First-principles data

InGaAl4N6 in Cm by PBE => a 11.83 Å, b lattice parameter 3.206 Å, unit cell dimension c 7.613 Å
Zr2AlC MAX phase in P63/mmc, No. 194 by PBEsol => a 3.292 Å, unit cell dimension c 14.52 Å; vs experimental value: a = 3.323, c = 14.57 Å (powder XRD)
La2CuO4 in Fmmm, No. 69 by PBEsol => a 5.600 Å, b lattice parameter 5.605 Å, unit cell dimension c 12.49 Å, ρ_calc 6.868 g/cm^3, mean NN distance 2.194 Å, mean interatomic distance between copper and its 4 nearest neighbouring atoms 1.981 Å; vs experimental value: a = 5.365, b = 5.409, c = 13.17 Å (diffraction, on the paper's own axes); La2CuO4 (Cmce): density = 7.03 g/cm³ (single crystal, annealed in N2)
MgCd3, thin film exposing the (0001) face, about 10 Å thick by PBEsol => a 6.153 Å, mean NN distance 3.060 Å, thickness t measured between outermost atomic centres 7.823 Å
Hf2Zr2CN3 in P-3m1 by PBEsol => a 3.166 Å, unit cell dimension c 10.88 Å, ρ_calc 10.44 g/cm^3, mean NN distance 2.267 Å, min. internuclear distance 2.260 Å
ZnGeN2 in P21/c, No. 14 by PBEsol => a 5.473 Å, b lattice parameter 6.371 Å, unit cell dimension c 5.470 Å, ρ_calc 5.784 g/cm^3, mean NN distance 1.890 Å, conventional unit cell angle β 91.15 degrees
Al2PAs in P-4m2, No. 115, Te_As center, 1 in 8 by PBEsol => a 3.947 Å, unit cell dimension c 5.620 Å, mean distance between the dopant and its 4 nearest neighbours 2.694 Å, change in average atomic volume 1.070 %
Fe2VN3 in P3m1 by PBEsol => a 2.993 Å, unit cell dimension c 7.397 Å
2H graphite (C) by rVV10 => a 2.470 Å, unit cell dimension c 6.734 Å; vs experimental value: a = 2.464, c = 6.736 Å (graphite 2H)
In2GaAlO6 in R3, No. 146 by PBE => a 5.281 Å, unit cell dimension c 13.92 Å
φ-AgIn2 in I4/mcm by r2SCAN => a 6.857 Å, unit cell dimension c 5.740 Å; vs experimental value: a = 6.881, c = 5.62 Å (X-ray diffraction)
monoclinic MoTe2 by PBE+D3(BJ) => a 6.333 Å, b lattice parameter 3.460 Å, unit cell dimension c 13.20 Å, ρ_calc 8.085 g/cm^3, mean NN distance 2.722 Å, conventional unit cell angle β 94.21 degrees; vs experimental value: a = 6.335, b = 3.471, c = 13.853 Å (monoclinic 1T', powder, 300 K, X-ray pair distribution function refinement, on the paper's own axes), density = 7.67 g/cm³ (β, monoclinic)